When Zr3Ge3N8 [R3] (+2% biaxial strain in the (0001) plane) is calculated with HSE06@PBE, the computed band gap is 3.1 eV. When hexagonal In2SeS [P-6m2] (P-6m2 order with 0% unlike pairs) is calculated with PET-OMat-S+D3(BJ) (machine-learned potential), the E_rel (reference: P-6m2 ordering, 33% unlike pairs) is -0.823 meV per atom. We ran DFT (PBE) on Hf3Co4Pb4 [Immm] and found that its cell volume per atom is 19 Å^3/atom. When rhombohedral Al7P2As5 [R3m] is calculated with DFT (PBE), the lowest zone-center optical phonon frequency (negative if imaginary) is 42.25 cm-1, the average electronic part of the relative permittivity is 9.103 and the orientationally averaged refractive index in the long-wavelength limit is 3.017. When Cd2ZnCl6 [P-3m1] (+4.5% uniaxial strain along [11-20]) is calculated with DFT (PBE), the computed smallest valence-to-conduction band gap at the same k-point is 3.634 eV. We ran SevenNet-0 (machine-learned potential) on orthorhombic PbSi3Ge4 [Amm2] and found that its cell volume per atom is 25 Å^3/atom. In experiments on unstrained MnTe (NiAs type, P63/mmc), the ordered moment is 5 μB (for Mn). We ran RPBE on MnTe [Fm-3m] (+0.5% biaxial strain in the (111) plane) (remark: not the ground state) and found that its DOS at the Fermi level is 0.490 states/eV per atom, its mean Fermi speed is 5.098 10⁵ m/s, its spin polarisation in the vicinity of the Fermi level is 9.10 %, its maximum local spin moment is 4.420 Bohr magnetons, its E_strain is 0.223 meV per atom and its half-trace of the in-plane stress tensor (compression negative) is 0.380 GPa. We ran DFT (PBEsol) on monoclinic In4PAs2Sb [Pm] (+1.5% biaxial strain in the (001) plane) and found that its cell volume per atom is 30 Å^3/atom. In the lab, Ga2O3 (C2/m) shows a volume of 10.44 Å³/atom (273 K, diffraction). When rhombohedral gallium oxide [R-3] is calculated with CHGNet 0.3.0+D3(BJ) (machine-learned potential), the cell volume per atom is 10 Å^3/atom. When tetragonal FeBiAsS [P4/nmm] is calculated with DFT-LDA (remark: doubtful: it includes the strain energy of another functional's geometry), the formation energy is 0.1 eV atom⁻¹. When Fe5Co3PtNi [Amm2] is calculated with DFT (PBEsol), the D(E) averaged from about 0.2 eV below to about 0.2 eV above E_F is 1.046 states/eV per atom, the spin polarisation in the vicinity of the Fermi level is -36.13 % and the maximum local spin moment is 2.625 Bohr magnetons. Experimentally, Pd (Fm-3m) has a bulk modulus of 193 GPa (compressibility). We ran DFT (PBE) on palladium and found that its bulk modulus K is 169 GPa. When ilmenite-type manganese metagermanate [R-3] (at 10 GPa) is calculated with hybrid DFT (HSE06), the net magnetic moment μ is 0.0 μ_B/atom. We ran r2SCAN+D3(BJ) on Heusler AuCuZn2 [Fm-3m] (+2% uniaxial strain along [111]) and found that its D(E) averaged from about 0.2 eV below to about 0.2 eV above E_F is 0.235 states/eV per atom and its mean Fermi speed is 14.09 10⁵ m/s. When CrAsO4 [Cmcm] is calculated with PET-OMat-S+D3(BJ) (machine-learned potential) (remark: not the ground state; without LO-TO splitting), the highest Γ-point phonon frequency is 876 cm-1. We ran LAK on tetragonal ZrHfO4 [P-4m2] (remark: doubtful: it includes the strain energy of another functional's geometry) and found that its formation energy is -3.8 eV atom⁻¹.